We ran PBE0@PBE on PbSiO4 [I-4m2, no. 119] and found that its theoretical E_gap is 2.23 eV.

We ran HSE06 hybrid DFT on GeSi2O6 [C222, no. 21] and found that its theoretical E_gap is 6.19 eV.

Measurements on unstrained GaAs (F-43m) find a volume of 22.59 Å³/atom (diffraction). When zinc-blende gallium(III) arsenide (+3% biaxial strain in the (001) plane) is calculated with MACE-MPA-0 (machine-learned potential), the volume is 24.3 Å^3/atom.

We ran r2SCAN meta-GGA on LiBiCrO4 [P4322, no. 95] and found that its magnetic moment per atom is 0.29 Bohr magnetons per atom.